D03 Fe3Ge; r2SCAN; volume: 12 Å³/atom; vs expt.: Fe3Ge (P63/mmc): volume 12.21 Å³/atom (diffraction)
BeCdPb2As4 (No. 121); TPSS; volume: 27 Å³/atom
Zr2Ni4GaSb (No. 164); PBEsol; volume: 15 Å³/atom
aluminum monosulfide (No. 225); r²SCAN-L; volume: 17 Å³/atom
Pd6AgAl2 (No. 69); PBEsol; volume: 15 Å³/atom
MnPd4Zn3 (No. 47); HISS; volume: 14 Å³/atom
iridium oxide (No. 136); HISS; volume: 10 Å³/atom; vs expt.: volume 10.68 Å³/atom (diffraction)
Y2SiSe (I41/amd); r2SCAN; volume: 25 Å³/atom
Ti3Pt2NiGe3 (No. 156); r2SCAN; volume: 17 Å³/atom
ordered TlGaS1.5Se0.5 (No. 6); HSE06; volume: 25 Å³/atom
NbVGe2Sb2 (No. 99); PBEsol; volume: 18 Å³/atom
ordered Hf0.25Zr1.75S (No. 8); PET-OMat-S (machine-learned potential); volume: 20 Å³/atom
KNaZnO2 (No. 15); PBEsol; volume: 15 Å³/atom; vs expt.: KNaZnO2 (P21/c): volume 15.13 Å³/atom (diffraction)
ZrPd6Sb (No. 123); HSE06; volume: 16 Å³/atom
Ba2PdO3 (No. 71); r2SCAN; volume: 18 Å³/atom; vs expt.: volume 17.39 Å³/atom (diffraction)
CaAg2GeS2Se2 (C2); PBEsol; volume: 22 Å³/atom